Simulation summary

| Compound | Space group | Case | Method | Remark | Result | experiment |
|---|---|---|---|---|---|---|
| HfZrMnSi2 | C2/m | - | DFT (PBEsol) | - | electronic density of states near the Fermi level (within about 0.4 eV) 0.737 states/eV per atom; Hill-averaged shear modulus GH 96.51 GPa; VRH Young's modulus 243.7 GPa; Poisson's ratio (Hill) 0.263; speed of sound (longitudinal, polycrystalline) 6.100 km s⁻¹; aggregate shear-wave velocity VS 3.462 km s⁻¹ | - |
| Sr₃Cu₄Al₂ | C2/m | - | DFT (r2SCAN) | - | a-axis length 11.28 Å; length of lattice vector b 4.325 Å; cell length c 8.594 Å; theoretical density 4.625 g/cc; average distance from each atom to its closest neighbor 2.717 Å; lattice angle β of the conventional cell 102.1 ° | - |
| Rb2KRhCl6 | P-3m1 | - | hybrid DFT (HSE06) | - | E_form -1.6 eV atom⁻¹ | - |
| HgTeCl | P1̄ | freestanding sheet, 2-layer stack | r2SCAN+D3(BJ)+SOC | - | hole effective mass mh* harmonically averaged over directions 0.312 m_e | - |
| MnP-type RhSb | - | (001) facet, 12.6 Å thin film | DFT (r2SCAN) | - | electronic density of states near the Fermi level (within about 0.2 eV) 0.393 states/eV per atom | - |
| ilmenite-type ZnSnO₃ | R3̄ | manganese-on-tin substitution (Mn(Sn)), 1/8 substitution | hybrid DFT (HSE06) | - | calculated max. energy gap near EF 3.546 eV; calculated energy gap between occupied and unoccupied states 3.546 eV; net spin magnetization integrated over the cell 3 Bohr magnetons; max. atomic spin moment ms 2.794 Bohr magnetons | undoped ZnSnO3 (R-3): band gap 3.7 eV (powder, optical absorption) |
| La₂GeI₂ | - | selenium-on-iodine substitution (Se(I)) in a sheet, 1/14 substitution | PET-MAD-S 1.6 (machine-learned potential) | - | energy of substitution 0.5 eV | - |
| Ba3FeNb2O9 | P-3m1 | Ti substituting for Nb, 1 in 6 | DFT (PBEsol) | - | energy of substitution -0.8 eV | - |
| Fe₆SiGe₂ | P31m | neutral vacancy on the iron sublattice (V(Fe)) (4-fold site), 27-atom supercell, referenced to the pure elements | hybrid DFT (HSE06) | doubtful: it includes the strain energy of another functional's geometry | formation energy E_f 0.0 eV | - |
| CaRh₃O₄ | Pm3̄n | neutral calcium-on-rhodium antisite defect (Ca(Rh)), 32-atom supercell, referenced to the pure elements | DFT-LDA | doubtful: it includes the strain energy of another functional's geometry | formation energy E_f -3.4 eV | - |
| CdGeN₂ | - | film, in (010) orientation,, thickness t ≈ 14 Å (ordered-cell indices) | DFT (PBEsol) | - | a-axis length 5.424 Å; length of lattice vector b 5.613 Å; average distance from each atom to its closest neighbor 1.929 Å; thickness between the outermost atoms 12.61 Å | - |
| Nb₄AuSiC₂ | P6̄m2 | - | MACE-MPA-0 (machine-learned potential) | - | C44 88.12 GPa; Poisson's ratio (Hill) 0.324; speed of sound (longitudinal, polycrystalline) 5.549 km s⁻¹; aggregate shear-wave velocity VS 2.833 km s⁻¹; Debye temperature from elastic wave velocities 386.9 K | - |